DFT results

Task: estimate the HSE06 hybrid DFT result for a Ta-for-Ru substitution in Ru₂Ca₂O₇ (I4₁/amd) (site fraction 1/8) (remark: doubtful: the cells may differ in a second way, such as a distortion that only some of them made, so their differences needn't come from the stated change).
Answer: ΔE_sub -8.16 eV

Task: estimate the DFT (PBEsol) result for a neutral O vacancy in CsCO3 (R-3c) (40-atom cell).
Answer: mean outward NN displacement Δr around the defect 0.721 Å and maximum host-atom displacement Δr_max 0.802 Å

Task: estimate the HSE06 hybrid DFT result for a neutral O vacancy in Ba2Mg2Sb2O (P63/mmc) (42-atom cell).
Answer: computed E_LUMO − E_HOMO 0.722 eV

Task: estimate the DFT (PBEsol) result for a (101̄0)-oriented Ga₃PdMg₂ surface (P6₃/mmc) (4.5 Å thin film).
Answer: γ_surf 0.90 J m-2

Task: estimate the MS-B86bl result for a (100)-oriented AlGa₂Zr surface (I4̄m2) (7.7 Å thin film).
Answer: computed electronic band gap 0.00 eV

Q: What does PBEsol+DMFT give for MnSb2O6 (P-31m)?
A: The maximum PM-phase persistent d-shell moment is 4.876 μB and the largest instantaneous d-electron local moment is 4.888 μB.

Q: What does DFT (PBEsol) give for a neutral missing Bi atom (next to 8 Bi and 4 La) in Bi₆LaCa (P4/mmm) (32-atom simulation cell)?
A: The N(E) within ~0.4 eV of E_F is 0.577 states/eV per atom.

Task: estimate the HSE06 hybrid DFT result for TlMnCl₃ (thallium manganese trichloride) (Pnma).
Answer: atomic volume 26.3 Å^3/atom

Q: What does r2SCAN meta-GGA give for Heusler AlVMn₂ (Fm3̄m) (remark: doubtful)?
A: The N(E) within ~0.4 eV of E_F is 0.430 states/eV per atom, the near-E_F spin polarization is 10.90 % and the highest spin moment of any atom is 3.372 μB.
In experiments on AlVMn2 (Fm-3m), the ordered moment is 1.5 μB (for Mn, give or take 0.3, by neutron diffraction).

Task: estimate the HSE06 hybrid DFT result for neutral C in an interstitial position in Zr₂N (P3̄m1) (supercell of 27 atoms, under nitrogen-rich conditions) (remark: doubtful: it includes the strain energy of another functional's geometry).
Answer: formation energy -2.01 eV

Q: What does MACE-MPA-0 (machine-learned potential) give for Ru₂ZrSi₂ (I4/mmm)?
A: The lowest zone-center optical phonon frequency (negative if imaginary) is 79.96 cm-1.

Q: What does DD-RSH-CAM give for Ni substituting for Pt in PtN2O2 (R-3m) (1 in 7)?
A: The computed E_LUMO − E_HOMO is 3.390 eV.

Q: What does r2SCAN meta-GGA give for a neutral Pd-on-Pt antisite defect in Pd₂PtSc₅ (Fmmm) (32-atom simulation cell)?
A: The N(E) within ~0.4 eV of E_F is 1.036 states/eV per atom.

Q: What does DFT (PBEsol) give for a (100)-oriented Sm₃SbO₃ surface (C2/m) (11.9 Å thin film)?
A: The net spin moment is 2.24 Bohr magnetons per atom.

Q: What does sX-LDA give for the (110) facet of Ca₂Nb₂O₇ (calcium pyroniobate) (C2/m) (5.5 Å thin film)?
A: The valence band maximum below the vacuum level is 8.20 eV.

Q: What does SG4 give for a (112̄0)-oriented Ga₄InAs₃Sb₂ surface (R3m) (8.4 Å thin film)?
A: The valence band maximum below the vacuum level is 4.66 eV.

Q: What does DFT (PBEsol) give for neutral Cu in an interstitial position in VInCaF₆ (P312) (27-atom simulation cell)?
A: The net spin magnetisation per cell is 7 μB and the highest spin moment of any atom is 1.842 μB.

Q: What does r2SCAN+SOC give for a neutral As-on-Ga antisite defect (site 2 of 3) in Al₄Ga₃InAs₈ (Pm) (32-atom cell, μ_i = μ_i(pure element)) (remark: doubtful: it includes the strain energy of another functional's geometry)?
A: The formation energy is 2.22 eV.

Q: What does HSEsol give for a film, in (100) orientation, of Ir₈Fe₃ (≈8-Å-thick layer, film plane {510} in the underlying cubic frame)?
A: The computed electronic band gap is 0.00 eV.

Task: estimate the vdW-DF2 result for a Te-for-Cl substitution (next to 6 Cs) in Ag₂Cs₃Cl₃Br₂ (Fmmm) (site fraction 1/9) (remark: doubtful: the result may have an error that comes from the set-up or the analysis).
Answer: highest spin moment of any atom 0.130 μB

Task: estimate the HSE12 result for a (100)-oriented TiYGe surface (I4/mmm) (8.0 Å thin film).
Answer: computed electronic band gap 0.00 eV

Q: What does TM give for a neutral Ga-on-Sb antisite defect (site 1 of 2) in Ga₇As₅Sb₂ (P1) (28-atom cell, μ_i = μ_i(pure element)) (remark: doubtful: it includes the strain energy of another functional's geometry)?
A: The formation energy is 1.32 eV.

Q: What does r2SCAN meta-GGA give for Ag₃ScAs₂O₇N (P1) (intermediate pair configuration) (remark: doubtful)?
A: The computed widest band gap in the vicinity of the Fermi level is 1.320 eV.

Q: What does r2SCAN meta-GGA give for a (110)-oriented Al₃Fe₄Si surface (P4/mmm) (6.0 Å thin film)?
A: The net spin moment is 0.93 Bohr magnetons per atom.

Q: What does SOGGA give for a Se-for-F substitution (2-fold site) in a sheet of PtOF₂ (site fraction 1/16) (remark: doubtful: it includes the strain energy of another functional's geometry)?
A: The ΔE_sub is 1.68 eV.

Task: estimate the AM05 result for a (100)-oriented orthorhombic molybdenum monoboride surface (4.7 Å thin film) (remark: doubtful: it includes the strain energy of another functional's geometry).
Answer: γ_surf 4.22 J m-2

Task: estimate the HSE12s result for a (110)-oriented Hf₄CN surface (I4₁md) (10.7 Å thin film).
Answer: N(E) within ~0.2 eV of E_F 0.523 states/eV per atom

Q: What does PET-OMat-S (machine-learned potential) give for Zn₂Au₂Pt₃Pd (I4mm)?
A: The atomic volume is 15.6 Å^3/atom.

Task: estimate the r2SCAN meta-GGA result for a (110)-oriented SnTiS₄ surface (Imma) (10.0 Å thin film).
Answer: computed minimum direct energy gap 1.150 eV

Q: What does HSE06 hybrid DFT give for a Zn-for-Li substitution in MgLiH₃ (R3̄) (site fraction 1/8) (remark: doubtful: a hybrid seldom loses a moment, so this one has probably kept a false state from its start)?
A: The computed widest band gap in the vicinity of the Fermi level is 3.716 eV, the computed E_LUMO − E_HOMO is 0.000 eV, the net spin magnetisation per cell is 0.000 μB and the highest spin moment of any atom is 0.000 μB.

Q: What does HSE06 hybrid DFT give for a W-for-Sc substitution in Heusler SnPd₂Sc (Fm3̄m) (site fraction 1/8) (remark: doubtful: it includes the strain energy of another functional's geometry)?
A: The ΔE_sub is 4.23 eV.

Task: estimate the DFT (PBEsol) result for Ir₈Ru₂Fe (Cm) (remark: not the ground state).
Answer: computed electronic band gap 0.00 eV